Computed values

SCAN+rVV10 run on triclinic magnesium manganese molybdenum oxide MgMnMo₂O₈ (space group No. 2), superlattice period 2 + 2 (remark: not the ground state) finished: largest spin moment on one atom = 4.363 μB
HSE06 run on orthorhombic TiNiSi (space group Pnma) finished: calculated band gap = 0.00 eV
r2SCAN+rVV10 run on chromium sulfide chloride, two-dimensional crystal, bilayer, 180° twist, Cl on top of Cr (remark: doubtful) finished: ionization potential = 7.01 eV
PBEsol+DMFT run on Hf2ZrTiN2 (space group P2/m), 2 + 2 superlattice finished: calculated band gap = 0.00 eV
r2SCAN run on orthorhombic Cu₂GeTeSe₂ (space group No. 36) finished: median energy of the optical transitions = 2.529 eV
LDA run on Ta2RhCu5 (space group Amm2) (remark: doubtful: it includes the strain energy of another functional's geometry) finished: energy of formation = 0.03 eV per atom
MACE-MPA-0 (machine-learned potential) run on tetragonal BaAg₂SbAs (space group No. 107), superlattice period 1 + 1 finished: highest zone-centre vibration of the computed cell = 155.1 cm⁻¹
r2SCAN run on hexagonal cesium manganese bromide (space group No. 194) (remark: not the ground state) finished: volume = 33.3 Å³ per atom [experimental value: volume = 32.76 Å³/atom (diffraction)]
LDA run on tetragonal manganese nickel sulfide MnNiS₂ (space group No. 115) finished: density of states within about 0.4 eV of the Fermi level = 0.604 states/eV per atom
r2SCAN run on trigonal calcium zinc bismuth hydride CaZnBiH (space group No. 156) finished: volume = 20.7 Å³ per atom
PET-OMat-S (machine-learned potential) run on orthorhombic Ta-Nb-Mn-Fe compound TaNbMn₂Fe₂ (space group No. 51), superlattice period 2 + 2 finished: bulk modulus = 182 GPa
r2SCAN run on CsRbKCu3AsP (space group R3m), 2 + 2 superlattice finished: mean electron mass = 0.55 electron masses
r2SCAN run on tetragonal Fe-Co-Ga compound Fe₂CoGa₄ (space group No. 139) finished: energy of formation = 0.00 eV per atom
vdW-DF-cx run on orthorhombic AgAuCu₂Co₂Sn₂ (space group No. 47), superlattice period 1 + 1 finished: density of states within about 0.4 eV of the Fermi level = 0.673 states/eV per atom
PET-OMat-S (machine-learned potential) run on Ca2Pd2Al2SiGe (space group Pm), 2 + 2 superlattice finished: volume = 20.9 Å³ per atom
SevenNet-0 (machine-learned potential) run on Cr3Sn (space group Pm-3n) finished: bulk modulus = 224 GPa
LDA run on monoclinic Co₂CuPtNi₂Si₆ (space group No. 6), superlattice period 1 + 1 (remark: doubtful: it includes the strain energy of another functional's geometry) finished: energy of formation = -0.39 eV per atom
r2SCAN run on tetragonal Eu₂HFCl₂ (space group No. 115), superlattice period 1 + 1 finished: volume = 18.9 Å³ per atom
HSE06 run on Be4IrAl (space group F-43m) finished: volume = 9.4 Å³ per atom
PBEsol run on monoclinic scandium aluminum gallium nitride Sc₂AlGaN₄ (space group No. 6), superlattice period 1 + 1 finished: volume = 12.4 Å³ per atom
PBEsol run on rhombohedral calcium palladium aluminum silicide CaPdAlSi (space group No. 160) finished: density of states within about 0.4 eV of the Fermi level = 0.442 states/eV per atom
OFR2 run on tetragonal Ca-Cd-Ga compound CaCdGa₃ (space group No. 119) (remark: doubtful: it includes the strain energy of another functional's geometry) finished: energy of formation = -0.36 eV per atom
SOGGA run on AlGa (space group Amm2), 1 + 1 superlattice finished: volume = 17.2 Å³ per atom
SevenNet-0 (machine-learned potential) run on orthorhombic Nb-Ni compound NbNi₂ (space group No. 71) finished: bulk modulus = 242 GPa